Simulation summary

Calculations on the (100) surface plane of orthorhombic LiBiSeTe (Pmn21) (6.7 Å thick) with r2SCAN yield a valence band maximum below the vacuum level of 5.04 eV.

With r2SCAN, we obtain for the (11-20) surface plane of CuPt-ordered InGaAs2 (R3m) (10.4 Å thick) a valence band maximum below the vacuum level of 5.12 eV.

With LDA, we obtain for a two-dimensional structure of hexagonal tungsten disulfide (P63/mmc) (1L) a valence band maximum below the vacuum level of 5.94 eV. In experiments on WS2 (R3m), the ionisation energy is 5.74 eV (film, 1 layer).

With PBEsol, we obtain for a sheet of ZrPt3SeS7 (remark: doubtful) a valence band maximum below the vacuum level of 6.24 eV.